Computed values

[r2SCAN+rVV10] Eu₂PI (space group #166): volume = 31.0 Å³ per atom [expt.: volume = 32.98 Å³/atom (diffraction)]
[HSE06] V2SiO5 (space group Fddd), (011) surface, ending in half a plane of V over O, from the bulk band edges: VBM depth below vacuum = 6.40 eV
[r2SCAN+rVV10 with HSE06 band edges] ordered Mg₀.₂₅Cd₀.₇₅Te (space group #215), Al incorporated on the Mg sublattice (AlMg): E(+1/0) - E_VBM = 1.98 eV, E_CBM - E(+1/0) = 0.02 eV
[r2SCAN+rVV10 with HSE06 band edges] HfS3 (space group Cmcm), As on S's site, site 8g at 0.2 0.91 0.25: ZPL (h⁺ capture at q = -1) = 1.20 eV, relaxation energy for hole capture in charge state -1 = 0.25 eV, ⟨ħω⟩ (h⁺ capture, initial q = -1) = 28 meV, HR factor S, lower limit (h⁺ capture, charge state -1) = 8.9, classical barrier ΔEb for non-radiative hole capture in the -1 charge state = 0.92 eV, free-to-bound emission peak (radiative hole capture, initial q = -1) = 0.95 eV
[r2SCAN+rVV10] AgCd2InS4 (space group I-42m), (001) surface, ending in half a plane of Cd over 2 S: surface energy σ = 0.69 J/m2
[r²SCAN] V8N (space group P42/mnm), dilute Sc solute on V's site (remark: with a chemical potential of -0.03 eV for the replaced atom): solution energy E_sol (elemental solute reference) = 0.82 eV
[r²SCAN] LaCuTeS (space group P21/c), (011) surface, ending in Cu over Te: calculated energy gap at the surface = 0.68 eV
[HSE06] BaSbO(BO₃) (space group #62), Si incorporated on the B sublattice (SiB): E(+1/0) - E_VBM = 2.75 eV, E_CBM - E(+1/0) = 2.08 eV, E(0/-1) - E_VBM = 4.62 eV, E_CBM - E(0/-1) = 0.21 eV
[DD-RSH-CAM] Au(SeO₃)Cl (space group #2), Cl monovacancy (VCl), atomic position 2i: 0.27, 0.2, 0.43 (remark: further charges may be stable): E(+1/0) - E_VBM = 1.31 eV, E_CBM - E(+1/0) = 2.62 eV
[r²SCAN] elemental silicon (Si), N–Ni complex (N_Si–Niᵢ) (remark: the host may rearrange around N_Si–Ni_i(0)): pair binding energy (N_Si⁰ + Niᵢ⁰ ⇌ (N_Si-Niᵢ)⁰, positive = bound) = 0.57 eV
[r²SCAN] LaRu3Si2 (space group P6/mmm), (0001) surface, ending in half a plane of Ru over LaSi2: scalar surface stress ½ Tr f (positive if tensile) = 2.6 N/m
[r²SCAN] Rh₂Al₅ (space group #194), dilute-limit Cu incorporation (remark: it replaces Rh; with a chemical potential of -2.72 eV for the replaced atom): solution energy E_sol (elemental solute reference) = -0.36 eV